Simulation summary

K2Al2SeS3 (Cm) by DFT (PBEsol) => formation energy -1.17 eV/atom
cubic CaGeO3 perovskite (Pm-3m, #221) by RPA@r²SCAN => formation energy -2.46 eV/atom [experiment: CaGeO3 (P-1): formation enthalpy = -1280 kJ/mol (298 K, thermochemical tables)]
Al2NbTi (P4/mmm, #123), (2,2) superlattice by DFT (r2SCAN) => formation energy -0.41 eV/atom
CoMoTa (P-4m2, #115), (2,2) superlattice by DFT (LDA) (remark: doubtful: it includes the strain energy of another functional's geometry) => formation energy -0.04 eV/atom
GaHf2 (I4/mcm, #140) by DFT (PBEsol) => formation energy -0.42 eV/atom
GeSiZr2 (P21/c, #14), (2,2) superlattice by PET-MAD-S 1.6 (machine-learned potential) => formation energy -0.93 eV/atom
NaRhSe2 (R-3m, #166) by DFT (r2SCAN) => formation energy -0.83 eV/atom
AgCuIn2 (P-6m2, #187) by DFT (r2SCAN) => formation energy 0.09 eV/atom
GaGeSc2Ti2 (P4mm, #99), (1,1) superlattice by PET-OMat-S (machine-learned potential) => formation energy -0.58 eV/atom
Hf2WAl2Ga (C2/m) by hybrid DFT (HSE06) => formation energy -0.40 eV/atom
AsInSZn (R3m, #160) by SevenNet-0 (machine-learned potential) => formation energy -0.42 eV/atom
AgCo4Ni (Amm2, #38) by DFT (PBEsol) => formation energy 0.21 eV/atom
Cu4Pd3Pt3 (P2/c, #13), (2,2) superlattice by rMS-RPBEl (remark: doubtful: it includes the strain energy of another functional's geometry) => formation energy -0.05 eV/atom
Cs2Tl2NiPdSe4 (Pmn21), 2 + 2 superlattice by DFT (r2SCAN) => formation energy -0.69 eV/atom
Cu2MgS2Se2Sn (P222, #16), (2,2) superlattice by DFT (r2SCAN) => formation energy -0.67 eV/atom
AlGaGeLaZn (P4mm, #99), (1,1) superlattice by DFT (r2SCAN) => formation energy -0.50 eV/atom
SrCuGaN (P4/nmm) by mBEEF (remark: doubtful: it includes the strain energy of another functional's geometry) => formation energy -0.51 eV/atom
As2NiPtYb (Cmme, #67), (1,1) superlattice by DFT (PBEsol) => formation energy -0.67 eV/atom
Au2LaO4Y (P-6m2, #187), (2,2) superlattice by MACE-MPA-0 (machine-learned potential) => formation energy -2.33 eV/atom
BaGe4Ni2SrZn2 (C222, #21) by DFT (r2SCAN) => formation energy -0.41 eV/atom
AlGa2SbSe4Te2 (R3m, #160), (1,1) superlattice by vdW-DF-cx (remark: doubtful: it includes the strain energy of another functional's geometry) => formation energy -0.40 eV/atom
Ba2HgSn (P4/mmm) by DFT (PBEsol) => formation energy -0.60 eV/atom
MoNbS4 (R3m, #160), (1,1) superlattice by rVV10 => formation energy -1.06 eV/atom
AlCu2InV2 (P4mm, #99), (1,1) superlattice by optB86b-vdW (remark: doubtful: it includes the strain energy of another functional's geometry) => formation energy -0.07 eV/atom
Au2In2Sn (P3m1, #156) by TM (remark: doubtful: it includes the strain energy of another functional's geometry) => formation energy 0.00 eV/atom
In4LaRh2Y (Amm2, #38), (1,1) superlattice by DFT (r2SCAN) => formation energy -0.75 eV/atom
AlCo4Nb (Pmma, #51), (2,2) superlattice by PET-OMat-S (machine-learned potential) => formation energy -0.18 eV/atom
CoIn2 (P4/mmm, #123) by vdW-DF-cx => formation energy 0.06 eV/atom
GeSiV2Zr2 (P4mm, #99) by DFT (r2SCAN) => formation energy -0.79 eV/atom
NbTaTi2 (P21/m, #11), (2,2) superlattice by r²SCAN+SOC (remark: doubtful: it includes the strain energy of another functional's geometry) => formation energy 0.06 eV/atom
FeMnNi3Pt (Pmmm, #47), (2,2) superlattice by PET-OMat-S (machine-learned potential) => formation energy -0.06 eV/atom
Ag3Pt (Pm-3m, #221) by DFT (PBEsol) => formation energy 0.02 eV/atom